BeCdSeTe in Pmm2
functional: PBEsol0
calculated minimum vertical band gap: 2.412 eV

ordered PbS$_{0.25}$Te$_{0.75}$ in R$\bar{3}$m
functional: HSE06
calculated energy gap: 1.0 eV

InGa$_{6}$Sb$_{7}$ in R3m
functional: AM05
remark: doubtful: it includes the strain energy of another functional's geometry
E$_{form}$: -0.1 eV per atom

AuCu4In in P3m1
functional: PBEsol
lowest optical-branch frequency at the BZ center (negative for an imaginary mode): 47.71 cm-1

LaNi2Ga in R-3m
functional: AM05
electronic density of states near the Fermi level (within about 0.2 eV): 0.755 states/eV per atom
Fermi velocity averaged over the Fermi surface: 3.783 10⁵ m/s

SrMg$_{2}$Sn$_{2}$ in I4/mmm, -1.2% uniaxial strain along [110]
functional: rev-vdW-DF2
calculated energy gap: 0.0 eV

La$_{3}$C in R$\bar{3}$m
functional: PBEsol
E$_{form}$: 0.0 eV per atom

LuNi$_{2}$Si$_{2}$ in I4/mmm
functional: HSEsol
calculated energy gap: 0.0 eV

ordered PbSe$_{0.25}$Te$_{0.75}$ in P4/mmm, +3% biaxial strain in the (110) plane
functional: r2SCAN+rVV10
calculated energy gap: 0.6 eV

Pt2AgAu in P2/m, +1% biaxial strain in the (001) plane
functional: rev-vdW-DF2
V/N: 16 Å^3/atom

SrZnO$_{2}$ in Pnma
functional: DD-r2SCANH
calculated energy gap: 5.0 eV
expt.: SrZnO2 (Pnma): band gap 3.95 eV (nanostructure, optical absorption edge)

Pb$_{3}$Sc$_{4}$O$_{9}$ in R$\bar{3}$
functional: HSE06
calculated energy gap: 3.3 eV

Y$_{2}$O$_{2}$Te in I4/mmm, +0.8% biaxial strain in the (110) plane
functional: BLYP
calculated minimum vertical band gap: 2.389 eV

HfSSe in P3m1
functional: rVV10
remark: without LO-TO splitting
highest optical phonon frequency at Γ: 359 cm-1

ScIr$_{3}$ in Pm$\bar{3}$m, on the lattice of TiIr3
functional: r2SCAN
average nearest-neighbor distance: 2.723 Å
mean Sc-site bond distance (CN = 12): 2.723 Å

CsAcF$_{4}$ in P4/mmm, +3% uniaxial strain along [001]
functional: r2SCAN
lowest optical-branch frequency at the BZ center (negative for an imaginary mode): 57.53 cm-1
relative permittivity ε$_{r}$ (electronic contribution, averaged over directions): 2.248
n$_{avg}$ (long-wavelength limit, mean over directions): 1.499
signed birefringence (n$_{ε}$ − n$_{ω}$): -0.006

RbK2NaBr4 in P2/m, +1.5% biaxial strain parallel to (001)
functional: HSE06+BSE
index of refraction n at a wavelength of 589 nm accounting for electron-hole attraction: 1.825

B82-Zr$_{2}$Al
functional: HSE06
E$_{form}$: -0.4 eV per atom

CdPbF6 in R-3
functional: HSE06
remark: doubtful: it relaxed to a cell whose proportions differ from the given one's by over 8%
E$_{form}$: -2.1 eV per atom

Au2CrO2 in P-3m1
functional: r2SCAN+rVV10
net magnetization: 0.5 Bohr magnetons per atom

MgBeZn$_{2}$S$_{4}$ in R3m
functional: PBEsol
effective mass of electrons: 0.22 m_e

wurtzite ZnTe in P6$_{3}$mc, +1.8% shear strain between [1-100] and [11-20]
functional: HSE06
calculated energy gap: 2.2 eV
expt.: ZnTe (P63mc): band gap 2.3 eV (nanostructure, micro-photoluminescence of single nanowires at room temperature)

HgMg3O4 in P-4m2
functional: HSEsol+SOC
calculated minimum vertical band gap: 1.972 eV
hole effective mass (harmonic mean over directions): 1.840 m_e

SrRhGeSi$_{2}$ in I4mm
functional: r2SCAN
lattice parameter a: 4.273 Å
lattice parameter c: 10.26 Å
ρ: 5.662 g/cm³
average nearest-neighbor distance: 2.561 Å